DFT results

- TaW6 in Fmmm: GFN1-xTB (tight binding) volume 17.0 Å³ per atom
- (100) GeSiN₂O surface in P2₁, thickness t = 9.7 Å: revPBE calculated smallest direct gap 2.997 eV
- lanthanum indium nitride (LaIn₂N₃) in P-3m1, neutral N self-interstitial (Nᵢ), 24-site supercell: GGA-PBEsol (remark: doubtful: the moment doesn't fit the electron count, so bands are partly filled on this k-mesh) net spin moment of the cell 0.875 μB, largest spin moment on one atom 0.125 μB
- indium sodium oxide (InNa₃O₂) in Pmmm, neutral missing Na atom (v_Na) (12-fold site), 24-site supercell: r²SCAN density of states within about 0.4 eV of the Fermi level 0.269 states/eV per atom
- ReSTe in I-4m2, neutral missing S atom (v_S), relative to the pure elements, supercell of 24 atoms: GGA-PBE formation energy 3.56 eV
- PbTe, (010) film, about 8 Å thick: rSCAN ionization energy 5.00 eV
- (10-10) layered hexagonal aluminium nitride surface, thickness t = 14.3 Å: GGA-PBE ionization energy 4.56 eV; vs experiment: AlN (P63mc): ionisation energy 9.5 eV (air-exposed epitaxial film, unchanged after sputter and anneal, synchrotron ARUPS)
- tetrataenite (FeNi), (101) facet, thickness t = 12.1 Å: GGA-PBEsol surface energy 2.50 J/m²
- hafnium germanide (Hf₂Ge) in I4/mcm, neutral missing Hf atom (v_Hf), 24-site supercell: r²SCAN density of states within about 0.4 eV of the Fermi level 0.598 states/eV per atom
- (110) intermetallic TaWMo₂ surface in Fm-3m, thickness t = 6.8 Å: GGA-PBEsol calculated band gap 0.00 eV
- indium(II) sulfide (InS) in P-6m2, neutral S on the In site (S_In) (site 1 of 2), 32-site supercell: PBEsol+D3(BJ) (remark: doubtful: the moment doesn't fit the electron count, so bands are partly filled on this k-mesh) net spin moment of the cell 0.542 μB, largest spin moment on one atom 0.290 μB
- (11-20) intermetallic RuCuAl₄ surface in R-3m, thickness t = 6.1 Å: GGA-PBE work function 4.41 eV
- Bi3SbTe6, sheet: GGA-PBEsol electron affinity 4.39 eV
- (110) fcc cobalt metal surface, thickness t = 3.7 Å: LDA surface energy 3.15 J/m²; vs experiment: Co (Fm-3m): mean surface energy 2.282 J/m² (high temperature, near melting point)
- rubidium magnesium hydride (RbMgH₃) in Pm-3m, Ba incorporated on the Rb sublattice (Ba_Rb), substitution level 1/8: TPSS (remark: doubtful) net spin moment of the cell 0.167 μB, largest spin moment on one atom 0.005 μB
- lithium zirconium nitride (Li₂ZrN₂) in P-3m1, (10-11) facet, thickness t = 7.5 Å: GGA-PBEsol mean distance to the nearest neighbour 1.940 Å, distance between the film's outermost nuclei 8.858 Å, shortest distance between two atoms 1.837 Å
- ordered Si₀.₅Ge₀.₅ in Cm, neutral H in an interstitial position (Hᵢ), Ge-rich case, periodic cell with 32 atoms: GGA-PBE (remark: doubtful: it includes the strain energy of another functional's geometry) formation energy 1.69 eV
- Zn5S4Se in Imm2: r²SCAN volume 20.1 Å³ per atom
- ZrPCl in P3m1, S substituting for Cl, under +2.4% of biaxial strain in the (0001) plane, 1 in 9: PBE+D3(BJ) substitution energy 1.30 eV
- NiAs-type nickel monoantimonide: CHGNet 0.3.0 (machine-learned potential) volume 17.6 Å³ per atom; vs experiment: volume 17.22 Å³/atom (diffraction)
- iridium rhodium zinc germanide (IrRhZnGe) in F-43m: AM05 density of states within about 0.2 eV of the Fermi level 0.457 states/eV per atom, mean Fermi velocity 3.755 10⁵ m/s
- AgCuSn in I4/mmm: GGA-PBEsol lowest optical phonon at the zone centre (negative if imaginary) 66.40 cm⁻¹
- (001) cotunnite hafnium(IV) oxide surface, thickness t = 6.5 Å: r²SCAN mean distance to the nearest neighbour 2.048 Å, distance between the film's outermost nuclei 5.829 Å, shortest distance between two atoms 1.999 Å
- (001) B1 hafnium(III) nitride surface, thickness t = 11.3 Å: GGA-PBEsol (remark: doubtful: it includes the strain energy of another functional's geometry) surface energy 1.74 J/m²
- nickel monoaluminide (NiAl) in P2₁3, (110) facet, thickness t = 9.8 Å: GGA-PBEsol (remark: doubtful: it includes the strain energy of another functional's geometry) surface energy 2.51 J/m²
- PtHfS₂Se₂ in Pm: PBE+D3(BJ) formation energy -0.89 eV per atom
- titanium niobium nitride (Ti₂NbN₃) in Immm, (001) facet, thickness t = 18.2 Å: r²SCAN work function 3.32 eV
- (001) CrB-type nickel monoboride surface, thickness t = 7.5 Å: GGA-PBE density of states within about 0.2 eV of the Fermi level 0.371 states/eV per atom
- vanadium chromium boride (VCrB₄) in Immm: GGA-PBEsol volume 7.5 Å³ per atom
- orthorhombic PtSi in Pnma: PW91 density of states within about 0.2 eV of the Fermi level 0.233 states/eV per atom
- ordered In₀.₅Al₀.₅Sb in P-4m2, ε_biaxial = -2.25%, strain plane (001): GGA-PBEsol lattice constant a 4.372 Å, lattice constant c 6.497 Å
- Ga2AlAsSb2 in P3m1, (11-20) surface, 8.5 Å film: r²SCAN surface energy 0.57 J/m²